Computed values

[DFT-r2SCAN] thallium copper indium selenide Tl2CuIn3Se6 (space group R3m, no. 160): heat of formation = -0.58 eV per atom
[DFT-r2SCAN] lithium gallium sulfide LiGaS2 (space group I-42d, no. 122): heat of formation = -1.19 eV per atom
[DFT-r2SCAN] barium calcium titanium oxide BaCaTi2O6 (space group R3, no. 146): heat of formation = -3.38 eV per atom
[r2SCAN+rVV10] AsF6K (space group R-3, no. 148): heat of formation = -2.66 eV per atom
[DFT-r2SCAN] LiInSe2 (space group R-3m): heat of formation = -0.99 eV per atom
[DFT-r2SCAN] ThCr2Si2-type KNi2Se2 (space group I4/mmm): heat of formation = -0.63 eV per atom
[DFT-r2SCAN] SrAuSi (space group P-6m2): heat of formation = -0.71 eV per atom
[DFT-r2SCAN] ZrV2O6Br2 (space group P-3): heat of formation = -2.51 eV per atom
[DFT-r2SCAN] P2S7Sn (space group C2, no. 5): heat of formation = -0.31 eV per atom
[DFT-PBE] intermetallic ThFe3Co2 (space group P6/mmm, no. 191): heat of formation = -0.09 eV per atom
[r2SCAN+rVV10] indium telluride InTe (space group P63/mmc, no. 194): heat of formation = -0.44 eV per atom [experiment: InTe (I4/mcm): formation enthalpy -71.2 kJ/mol (298.15 K, direct synthesis in a calorimetric bomb)]
[DFT-r2SCAN] intermetallic YbMg4Cu (space group P-62m, no. 189): heat of formation = -0.09 eV per atom
[DFT-r2SCAN] ordered Ba0.5Sr0.5Pt (space group P-6m2, no. 187): heat of formation = -0.88 eV per atom
[r2SCAN+rVV10] sodium fluoride Na2F (space group R-3m, no. 166): heat of formation = -1.87 eV per atom
[optB86b-vdW] ClMoNbO5 (space group Pm, no. 6): heat of formation = -2.21 eV per atom
[rev-vdW-DF2] CaGe3Sn2Te6 (space group Pm, no. 6): heat of formation = -0.39 eV per atom
[DFT-r2SCAN] intermetallic WReRuAl (space group F-43m, no. 216): heat of formation = -0.33 eV per atom
[r2SCAN+rVV10] barium palladium titanium oxide Ba2PdTiO6 (space group Fm-3m, no. 225): heat of formation = -2.58 eV per atom
[DFT-r2SCAN] TaTcSb (space group F-43m): heat of formation = -0.05 eV per atom
[DFT-r2SCAN] Br2FKSn (space group P21, no. 4): heat of formation = -1.73 eV per atom
[DFT-r2SCAN] B2CaLaN2 (space group Amm2, no. 38): heat of formation = -1.09 eV per atom
[r2SCAN+rVV10] sodium copper arsenide NaCu4As2 (space group R-3m, no. 166): heat of formation = -0.18 eV per atom
[DFT-r2SCAN] intermetallic Mg2CdIn (space group P4/mmm, no. 123): heat of formation = -0.11 eV per atom
[DFT-r2SCAN] γ-HZr: heat of formation = -0.49 eV per atom
[DFT-r2SCAN] Li2Fe3NiSi2 (space group P-4m2), no spin: heat of formation = 0.00 eV per atom
[r2SCAN+rVV10] MgCd2As2 (space group P-3m1): heat of formation = -0.34 eV per atom
[DFT-r2SCAN] cubic Laves phase Al2Sc: heat of formation = -0.53 eV per atom [experiment: formation enthalpy -141.6 kJ/mol (reaction calorimetry)]
[r2SCAN+rVV10] KSrCu2P2 (space group P-3m1): heat of formation = -0.67 eV per atom
[DFT-r2SCAN] intermetallic Sc2Pt (space group Pnma, no. 62): heat of formation = -1.05 eV per atom
[DFT-r2SCAN] GeIrLaO (space group P4/nmm, no. 129): heat of formation = -1.98 eV per atom
[DFT-HSE06] sodium copper aluminum arsenide Na2CuAlAs2 (space group Pmc21, no. 26): heat of formation = -0.50 eV per atom
[DFT-r2SCAN] B2 YIn (space group Pm-3m): heat of formation = -0.61 eV per atom